crystal  space group  case  lab value  functional  remark  result
Cd2Hg3ZnS6  Cm  at 4 GPa  -  HSE06  -  calculated band gap 1.38 eV
La2Pd2Tl  P4/mbm  at 1.5 GPa  -  GGA-PBEsol  doubtful  density of states within about 0.2 eV of the Fermi level 0.548 states/eV per atom
CeFe2In3  P6/mmm  -  -  GGA-PBEsol  doubtful  volume 20.0 Å³/atom
MnZnS2  P3m1  spins alternating (10-11) planes  -  r²SCAN  -  net magnetic moment 0.00 μB/atom
CrWN2  Pmm2  -0.8% biaxial strain in the (001) plane  -  r²SCAN  -  lattice constant a 2.734 Å; lattice constant b 2.765 Å; lattice constant c 4.828 Å; density 12.01 g/cm³; mean distance to the nearest neighbour 2.097 Å; shortest distance from W to its first shell of neighbours 2.115 Å
K2LiScBr6  I4/m  -  -  GGA-PBEsol  -  median energy of the optical transitions 7.483 eV
Ba2PtPdSn4  Amm2  -  -  MACE-MPA-0 (machine-learned potential)  -  formation energy -0.72 eV/atom
Mg2AlBiO6  R3  +1.6% biaxial strain in the (0001) plane  -  HSE06  -  strain normal to the (0001) plane -1.036 %
zinc-blende SnC  F-43m  -  -  WC  -  volume 15.9 Å³/atom
GaAl2P3  Cc  +1% uniaxial strain along [100]  -  EV93  -  hole mass (harmonic mean over directions) 0.356 m_e
TiSe2  Pbcn  on the lattice of PbSe2  unstrained TiSe2 (1T, normal state (1x1x1), P-3m1): band gap = 0.08 eV (300 K, ARPES)  HSE06  -  calculated band gap 1.16 eV
BaSr2ZnTe4  P2/m  -  -  WC  -  formation energy -1.27 eV/atom